DFT results

Within r²SCAN+U, PbMgMn2F8 (Cmmm) is found to have a volume of 14.1 Å³ per atom.

the barium americium oxide Ba$_{4}$Am$_{3}$O$_{10}$ (I4/mmm) was studied in r²SCAN, where its volume equals 17.6 Å³ per atom.

intermetallic TiCuGaAl (Pmmm) was studied in r²SCAN, where its volume equals 14.3 Å³ per atom.

Within r²SCAN, intermetallic PtCu$_{5}$Zn$_{6}$ (Cmmm) is found to have a volume of 12.8 Å³ per atom.

Within r²SCAN+rVV10, the rubidium plutonium hafnium selenide Rb$_{2}$Pu$_{2}$HfSe$_{6}$ (C2/m) is found to have a volume of 32.3 Å³ per atom.

Within r²SCAN, the tantalum cobalt boride TaCoB (Pmmn) is found to have a volume of 10.8 Å³ per atom.

Within r²SCAN, KNa3Cu2P2 (Pm) is found to have a volume of 21.2 Å³ per atom.

Within r²SCAN, CeNiAsO (P4/nmm) is found to have a volume of 16.3 Å³ per atom.

Within r²SCAN, intermetallic TaNb$_{2}$Ga (P4/mmm) is found to have a volume of 17.2 Å³ per atom.

Within r²SCAN+U, Ce$_{2}$Te$_{4}$O$_{11}$ (C2/c) is found to have a volume of 15.8 Å³ per atom. In the lab, Ce2Te4O11 (C2/c) shows a volume of 15.55 Å³/atom (diffraction).

Sc$_{8}$AsP$_{3}$Te$_{4}$ (R$\bar{3}$m) was studied in r²SCAN, where its volume equals 22.2 Å³ per atom.

Within r²SCAN+rVV10, CeCl6F2 (P-1) is found to have a volume of 23.9 Å³ per atom.